bismuth oxyselenide (Bi2O2Se) [I4/mmm], (110) plane strained biaxially by -3%
functional: PET-MAD-S 1.6 (machine-learned potential)
cell volume per atom: 18 Å3/atom
lab value: unstrained Bi2O2Se (I4/mmm): volume 18.49 Å³/atom (diffraction)

SrLaPt4 [C2/m]
functional: DFT-r2SCAN
cell volume per atom: 23 Å3/atom

Te2PtS6 [C2/m]
functional: HSE06+D3(BJ)
cell volume per atom: 22 Å3/atom

Ge6 Si1 Sn1 [I-4], (001) plane strained biaxially by +3%
functional: GFN1-xTB (tight binding)
cell volume per atom: 25 Å3/atom

Pb2SnSTe2 [P3m1]
functional: PET-OMat-S (machine-learned potential)
cell volume per atom: 32 Å3/atom

Ge1 Si1 [R-3m], (11-20) plane strained biaxially by +2%
functional: PET-OMat-S (machine-learned potential)
cell volume per atom: 23 Å3/atom

Y3Sc2InN6 [C2/m]
functional: TM
cell volume per atom: 13 Å3/atom

NbIrPb [F-43m]
functional: PBE0+SOC
cell volume per atom: 20 Å3/atom

Al1 Bi1 I1 S4 Sb1 [Cm]
functional: DFT (LDA)
cell volume per atom: 24 Å3/atom

Ge3C [P3m1]
functional: GFN1-xTB (tight binding)
cell volume per atom: 19 Å3/atom

In1 Sc1 Se2 [P63/mmc]
functional: DFT-PBEsol
cell volume per atom: 24 Å3/atom

elemental nitrogen (N) [Cmcm]
functional: r2SCAN+D3(BJ)
remark: doubtful: two programs disagree under rev-vdW-DF2
cell volume per atom: 19 Å3/atom

Ge2 S1 Se2 Sn2 Te1 [Pm]
functional: rVV10
cell volume per atom: 28 Å3/atom

MgZnCdHgSe4 [I-4]
functional: Hartree-Fock
cell volume per atom: 29 Å3/atom

C2 Mo1 Zr1 [P63/mmc]
functional: SG4
cell volume per atom: 11 Å3/atom

Al2 As1 P1 [R-3m], (0001) plane strained biaxially by +0.8%
functional: revTPSS
cell volume per atom: 17 Å3/atom

Cd2 Mg1 Se2 Te1 [Cm]
functional: WC
cell volume per atom: 30 Å3/atom

Au1 La1 Se2 [C2/m]
functional: r2SCAN+D3(BJ)
cell volume per atom: 30 Å3/atom

Al4 Ga1 In1 N3 P3 [Cm], +1.5% [100] uniaxial strain
functional: r2SCAN+D4
cell volume per atom: 16 Å3/atom

Al2 Bi3 In3 P2 [R3m]
functional: MACE-MPA-0 (machine-learned potential)
cell volume per atom: 31 Å3/atom

F4 Fe1 Li1 [Cmmm], -0.8% [100] uniaxial strain
functional: DFT-PBEsol
cell volume per atom: 11 Å3/atom

Bi1 Br6 Fr1 [R-3]
functional: PET-MAD-S 1.6 (machine-learned potential)
cell volume per atom: 36 Å3/atom

CdP2 [Pna21], -1% uniaxial strain along [010]
functional: PBEsol+D3
cell volume per atom: 22 Å3/atom
lab value: unstrained CdP2 (Pna21): volume 23.07 Å³/atom (diffraction)

Ga5P4Sb [I-4m2]
functional: GFN1-xTB (tight binding)
cell volume per atom: 24 Å3/atom

Cd2 Hg3 Te5 [R3m]
functional: PET-MAD-S 1.6+D3(BJ) (machine-learned potential)
cell volume per atom: 35 Å3/atom

Nb1 S3 Te1 Zr1 [P3m1]
functional: rVV10
cell volume per atom: 23 Å3/atom

Al1 B1 N2 [Pmn21]
functional: BEEF-vdW
cell volume per atom: 8 Å3/atom

Al1 F1 Se1 [C2/m]
functional: rVV10
cell volume per atom: 20 Å3/atom

Au2 Sb1 Se1 [Cm]
functional: DFT-r2SCAN
cell volume per atom: 22 Å3/atom

Ge1 In4 O8 [C2/m]
functional: MACE-MPA-0 (machine-learned potential)
cell volume per atom: 14 Å3/atom

AgCuZnSiSe4 [I-4]
functional: HSE03+SOC
cell volume per atom: 23 Å3/atom

SrAg2GeS3Se [P1]
functional: DFT-r2SCAN
cell volume per atom: 23 Å3/atom